First-principles data

1. beta-Sn3N4 (space group P63/m), (0001) surface, 5.2 Å film: DFT (PBEsol) (remark: doubtful: the gap is so narrow that the bands may be crossed or inverted) theoretical E$_{g}$ 0.0 eV [lab value: bulk Sn3N4 (Fd-3m): band gap 1.6 eV (powder, soft X-ray absorption and emission spectroscopy)]
2. CuPt-ordered In2AsSb (space group R3m), (11-20) surface, 6.7 Å film: DFT (PBEsol) theoretical E$_{g}$ 0.2 eV [lab value: InAs0.50Sb0.50 (alloy, zinc blende, F-43m): band gap 0.11 eV (film, 5 K, magneto-infrared transmission)]
3. lithium nitride (Li$_{3}$N) (space group P6/mmm), (10$\bar{1}$0) slab, 15.6 Å thick film: DFT (PBEsol) theoretical E$_{g}$ 0.9 eV [lab value: bulk Li3N (P6/mmm): band gap 2.2 eV (300 K)]
4. W$_{3}$Te$_{2}$Se$_{4}$, 2D sheet: HSE06+D3(BJ)-ATM theoretical E$_{g}$ 1.9 eV
5. SrAl$_{2}$Si$_{2}$ (space group P$\bar{3}$m1): DFT (PBE) theoretical E$_{g}$ 0.0 eV
6. stishovite (silica) (space group P4$_{2}$/mnm), (110) slab, 14.8 Å thick film: HSE06@PBE theoretical E$_{g}$ 5.9 eV [lab value: bulk SiO2 (P42/mnm): optical gap 8.75 eV (single crystal, 290 K, optical absorption threshold)]
7. potassium iodide (KI), film with its surfaces parallel to the (001) planes, approximately 11 Å thick, with Cs on the outermost K sites: DFT (PBE) theoretical E$_{g}$ 3.8 eV
8. RuPdGe$_{2}$ (space group Pmn2$_{1}$), (010) slab, 11.6 Å thick film: HSE03 theoretical E$_{g}$ 0.0 eV
9. GeSi2N4 (space group P21/m), (010) surface, 4.4 Å film: HSE06@PBE theoretical E$_{g}$ 1.9 eV
10. PdNiGeSi (space group P2$_{1}$/m), (010) slab, 3.4 Å thick film: DFT (PBEsol) theoretical E$_{g}$ 0.0 eV
11. hafnium oxide (HfO$_{2}$) (space group Pca2$_{1}$), (100) slab, 10.5 Å thick film: DFT (PBE) theoretical E$_{g}$ 4.2 eV [lab value: bulk HfO2 (phase not stated): band gap 5.55 eV]
12. B20 cobalt monosilicide (space group P2$_{1}$3), (001) slab, 6.6 Å thick film: RPBE theoretical E$_{g}$ 0.0 eV
13. PtNiSi$_{2}$ (space group Pmc2$_{1}$), (010) slab, 17.2 Å thick film: DFT (PBE) theoretical E$_{g}$ 0.0 eV
14. Zn$_{4}$SnGeSi$_{2}$N$_{8}$ (space group P1): SCAN theoretical E$_{g}$ 2.3 eV
15. ordered Ge$_{0.25}$Si$_{0.75}$O$_{2}$ (space group P2/m): DFT (LDA) theoretical E$_{g}$ 3.3 eV
16. IrPdSi$_{2}$ (space group Pmn2$_{1}$): DFT (LDA) theoretical E$_{g}$ 0.0 eV